Calculated properties

AlGaAs$_{2}$ in Cm, No. 8, +0.8% uniaxial strain parallel to [100]
functional: PBEsol
longest Al–neighbour distance in the first coordination sphere: 2.470 Å
mean transverse strain ε$_{trans}$: -0.173 %

GaScY$_{2}$N$_{4}$ in Cm, No. 8
functional: PBEsol
heat of formation: -1.4 eV per atom

HgNaAsS$_{3}$ in Cc, No. 9
functional: PET-MAD-S 1.6 (machine-learned potential)
atomic volume: 24 Å³/atom

Ni$_{2}$Cr$_{3}$NbC in Fd$\bar{3}$m, No. 227
functional: PBE
net spin moment: 0.0 Bohr magnetons per atom

Mg$_{3}$CdO$_{4}$ in Cm, No. 8, [010], [001] shear strain component = +3.6%
functional: PBE0@PBE
calculated smallest direct gap: 3.953 eV

BePbS$_{2}$ in R3m, No. 160
functional: MACE-MPA-0 (machine-learned potential)
atomic volume: 22 Å³/atom

YFe2Si2 in I4/mmm, +2% biaxial strain in the (001) plane
functional: PBEsol
lattice constant a: 3.997 Å
unit-cell edge length c: 9.314 Å
mass density: 5.730 g/cm^3
average distance from each atom to its closest neighbor: 2.425 Å
minimum distance from Fe to its nearest neighbors: 2.265 Å
longest Fe–neighbour distance in the first coordination sphere: 2.265 Å
measured: unstrained YFe2Si2 (I4/mmm): a = 3.91, c = 9.92 Å (powder)

W2Mo2SeS7 in Cm
functional: GFN1-xTB (tight binding)
harmonic mean of the directional hole effective masses: 0.769 m_e
Voigt–Reuss–Hill shear modulus: 31.12 GPa
VRH Young's modulus: 79.20 GPa
VRH Poisson's ratio: 0.272

Sn2GeSiO8 in P2/m, +0.75% biaxial strain in the (001) plane
functional: PBE
atomic volume: 11 Å³/atom

ZnMg$_{4}$O$_{5}$ in I4/mmm, No. 139
functional: MACE-MPA-0 (machine-learned potential)
heat of formation: -2.6 eV per atom

In$_{2}$GeSiO$_{7}$ in Cm, No. 8
functional: PBE
CBM effective mass: 0.29 m_e

Ti3GaO6 in R3
functional: PBEsol
heat of formation: -2.7 eV per atom